DFT results

copper(I) vanadate (Cu3VO4) [I-42m]; HSE06; formation energy from the elements: -1.3 eV atom⁻¹
GdHf3Ti8O23F [P1]; r2SCAN; formation energy from the elements: -3.5 eV atom⁻¹
ordered MgIn2Se0.5S3.5 [Cm]; r2SCAN+rVV10; mass density: 4.29 g/cm³; E_hull (compound itself excluded from the hull): 10 meV per atom; cohesion energy: 3.78 eV atom⁻¹
Y4HfN5 [I4/m], (001)-oriented surface; r2SCAN (remark: on the second side of (001), next to Hf and N); r2SCAN E_act for H2_ads dissociation: 0.42 eV; E_a(H2(g) dissociative adsorption, r2SCAN): 0.31 eV; dissociative chemisorption energy of H2 with fragments on neighbouring sites at the r²SCAN level: -0.18 eV; r2SCAN transition-state energy for H2 dissociation: 0.31 eV
PtTe [P42/mmc]; r2SCAN+rVV10; mass density: 10.24 g/cm³; E_hull (compound itself excluded from the hull): 116 meV per atom; cohesion energy: 4.56 eV atom⁻¹; Fermi-level density of states: 0.09 per eV per atom
TaGa2Al [I-4m2]; r2SCAN+rVV10; mass density: 9.36 g/cm³; E_hull (compound itself excluded from the hull): -16 meV per atom; cohesion energy: 4.84 eV atom⁻¹; Fermi-level density of states: 0.14 per eV per atom
Bi12NbO20 [I23]; r2SCAN+rVV10; shear modulus μ: 33 GPa; E-modulus: 83 GPa
PbGaSbO4 [P42/m]; a learned potential, on slabs that it relaxed and DFT didn't; ⟨γ⟩_Wulff (MLIP-relaxed slabs, not DFT-relaxed): 0.67 J m⁻²; relative area of the predominant {hkl} family on the equilibrium crystal shape (ECS), from MLIP-optimized slabs without DFT reoptimization: 46 %; flatness of the equilibrium crystal shape from slabs relaxed with a machine-learning potential rather than DFT: 1; Wulff shape elongation (MLIP-relaxed slabs, no DFT relaxation): 1.03; Wulff shape sphericity (MLIP-relaxed slabs, no DFT relaxation): 0.94
Ca4AgAsSe2 [I4/mmm]; HSE06; calculated E_g: 2.1 eV
Ag2CdGeO4 [I-42m]; r2SCAN; mass density: 6.43 g/cm³; E_hull (compound itself excluded from the hull): 64 meV per atom; cohesion energy: 3.76 eV atom⁻¹
K2Sn2O3 [Pmna]; r2SCAN+rVV10; magnetic moment: 0.0 Bohr magnetons per atom
TlGeS [P-3m1]; HSE06; calculated E_g: 0.4 eV
Na2ZnGeO4 [I-4]; r2SCAN; mean atomic volume: 13 Å³/atom [measured: Na2ZnGeO4 (Pc): volume 13.26 Å³/atom (diffraction)]
LaHfTaO6 [Pna21]; HSE06; electronic contribution to the dielectric constant: 4.21; lowest optical phonon frequency at Γ: 57 cm^-1; highest Γ-point phonon frequency including LO–TO splitting: 852 cm^-1
ordered MnCoNiSn0.5Ge0.5 [R-3m], (11-20)-oriented surface; r2SCAN; E_vac − E_F: 4.6 eV
MoAs2 [C2/m]; r2SCAN; mean atomic volume: 17 Å³/atom [measured: MoAs2 (C2): volume 16.77 Å³/atom (diffraction)]
La7PmBi7O29(IO3) [P1]; r2SCAN; formation energy from the elements: -2.1 eV atom⁻¹
Pb3Se2S [Cmcm]; r2SCAN+rVV10; magnetic moment: 0.0 Bohr magnetons per atom
ThZrBe2Si2 [P-3m1]; r2SCAN; mass density: 6.57 g/cm³; E_hull (compound itself excluded from the hull): 19 meV per atom; cohesion energy: 5.48 eV atom⁻¹; Fermi-level density of states: 0.18 per eV per atom
Cr2Zr2GeO12 [Pbcn]; HSE06; calculated smallest valence-to-conduction band separation at the same k-point: 3.42 eV
LiMg2InTe4 [I-42m]; HSE06; calculated E_g: 2.7 eV
Na14Cd3Sb4O20 [P-1], (010)-oriented surface; r2SCAN (remark: may be polar); E_surf: 0.9 J m⁻²
Ga2SiO4 [Pna21]; r2SCAN; formation energy from the elements: -2.2 eV atom⁻¹
Al2WO6 [Pbcn]; DD-r2SCANH with spin-orbit coupling; calculated E_g: 4.8 eV